Simulation summary

Formula	Space group	Case	Functional	Result	lab value
Rb2Na2SeTe	P4mm	-	HSE06 hybrid DFT	theoretical direct gap E$_{g}$,dir 2.745 eV	-
ScAl4N5	I-4m2	-	DD-PBE0	theoretical direct gap E$_{g}$,dir 4.265 eV	Sc0.20Al0.80N (wurtzite, P63mc): band gap = 5.4 eV (film, optical absorption)
NaBrF2	P63/mmc	at 12 GPa	GW (G₀W₀@r2SCAN)	theoretical direct gap E$_{g}$,dir 4.555 eV	-
tetragonal Ag$_{3}$H$_{2}$F	I4/mmm, no. 139	-	GW (G₀W₀@r2SCAN)	theoretical direct gap E$_{g}$,dir 1.365 eV	-
tetragonal B$_{5}$N$_{2}$P$_{2}$As	I-4m2, no. 119	-	HSE06 hybrid DFT	theoretical direct gap E$_{g}$,dir 1.104 eV	-
monoclinic ordered Al$_{1.5}$In$_{0.5}$S$_{3}$	Cm, no. 8	+3% biaxial strain in the (001) plane	CAM-B3LYP	theoretical direct gap E$_{g}$,dir 6.407 eV	-
orthorhombic BaAu$_{2}$SnS$_{4}$	I222, no. 23	-	DFT (PBEsol)	theoretical direct gap E$_{g}$,dir 0.857 eV	-
tetragonal Rb$_{2}$GeF$_{4}$Br$_{2}$	I4/mmm, no. 139	+0.75% biaxial strain in the (100) plane	r2SCAN+rVV10	theoretical direct gap E$_{g}$,dir 4.540 eV	-
triclinic AuInTe$_{2}$	P1, no. 1	-0.8% biaxial strain in the (001) plane	DSH	theoretical direct gap E$_{g}$,dir 1.727 eV	-
β-Be$_{3}$N$_{2}$	-	-	HSE06 hybrid DFT	theoretical direct gap E$_{g}$,dir 6.172 eV	Be3N2 (Ia-3): band gap = 3.8 eV (film, ellipsometry)
rock-salt MgTe	-	at 2 GPa	SCAN	theoretical direct gap E$_{g}$,dir 2.940 eV	MgTe (F-43m) at ambient pressure: band gap = 3.5 eV (quoted in the Experimental column of Table 1)
CsCdTlCl6	P312	-	HSE06 hybrid DFT	theoretical direct gap E$_{g}$,dir 3.480 eV	-
orthorhombic Mg$_{2}$GaPN$_{4}$	Pmn2$_{1}$, no. 31	+0.8% biaxial strain in the (001) plane	HSE06 hybrid DFT	theoretical direct gap E$_{g}$,dir 3.953 eV	-
orthorhombic ordered GaAs$_{0.8}$Sb$_{0.2}$	Imm2, no. 44	-	MN15	theoretical direct gap E$_{g}$,dir 2.162 eV	-
BiGaTe3	Cmc21	-	HSE06+D3(BJ)	theoretical direct gap E$_{g}$,dir 1.284 eV; hole effective mass m$_{h}$* harmonically averaged over directions 0.457 m_0	-
orthorhombic Rb$_{2}$CdI$_{3}$Cl	Immm, no. 71	-	DD-r2SCANH	theoretical direct gap E$_{g}$,dir 4.366 eV	-
trigonal TiSi$_{3}$C$_{4}$	P3m1, no. 156	-	GFN1-xTB (tight binding)	theoretical direct gap E$_{g}$,dir 0.955 eV	-
CaTl2I4	C2/m	-	AM05	theoretical direct gap E$_{g}$,dir 2.769 eV	-
GaO	Immm	+4.5% biaxial strain in the (001) plane	DD-PBE0	theoretical direct gap E$_{g}$,dir 2.647 eV	-
rhombohedral Pb$_{2}$Zn$_{3}$Se$_{3}$Te$_{2}$	R3m, no. 160	-	HSE06 hybrid DFT	theoretical direct gap E$_{g}$,dir 1.288 eV	-
orthorhombic Sr$_{2}$PdO$_{4}$	Cmmm, no. 65	-	HSE06 hybrid DFT	theoretical direct gap E$_{g}$,dir 2.627 eV	-
tetragonal ordered Ga$_{0.5}$Al$_{0.5}$N	P-4m2, no. 115	at 5 GPa	M05	theoretical direct gap E$_{g}$,dir 5.283 eV	-
hexagonal PdO$_{2}$	P6$_{3}$mc, no. 186	-	HSE06+D3(BJ)	theoretical direct gap E$_{g}$,dir 2.915 eV	-
InAlN2	R3m	+3% biaxial strain in the (10-10) plane, other dimensions held	vdW-DF-C09	theoretical direct gap E$_{g}$,dir 0.607 eV	Al0.5In0.5N (alloy, wurtzite, P63mc): optical gap = 2.56 eV (film, sputtered on sapphire, degenerate n-type 10^20-10^21 cm-3, Burstein-Moss shifted)
tetragonal Bi$_{2}$O$_{2}$Se	I4/mmm, no. 139	-	HSE06 hybrid DFT	theoretical direct gap E$_{g}$,dir 2.186 eV	-
orthorhombic ordered Mg$_{0.25}$Cd$_{0.75}$S	Pmm2, no. 25	-	HSE06 hybrid DFT	theoretical direct gap E$_{g}$,dir 2.570 eV	-
tetragonal TiSi$_{4}$C$_{5}$	I-4, no. 82	-	HLE17	theoretical direct gap E$_{g}$,dir 2.539 eV	-
cubic Cs$_{2}$RbRhCl$_{6}$	Fm-3m, no. 225	+4.5% shear strain between [110] and [001]	DD-r2SCANH	theoretical direct gap E$_{g}$,dir 5.492 eV	-
monoclinic K$_{2}$Cd$_{2}$OSe$_{2}$	C2/m, no. 12	+3% biaxial strain in the (010) plane, other dimensions held	r2SCAN meta-GGA	theoretical direct gap E$_{g}$,dir 1.665 eV	-
tetragonal ThCs2Br5I	#107	-0.8% uniaxial strain along [100]	DFT (PBEsol)	theoretical direct gap E$_{g}$,dir 3.643 eV	-
tetragonal Li$_{2}$ZnSnTe$_{4}$	I-42m, no. 121	-	DFT (PBEsol)	theoretical direct gap E$_{g}$,dir 0.561 eV	-
tetragonal NaCu$_{2}$AsTe$_{4}$	I-42m, no. 121	-	MS-B86bl	theoretical direct gap E$_{g}$,dir 0.281 eV	-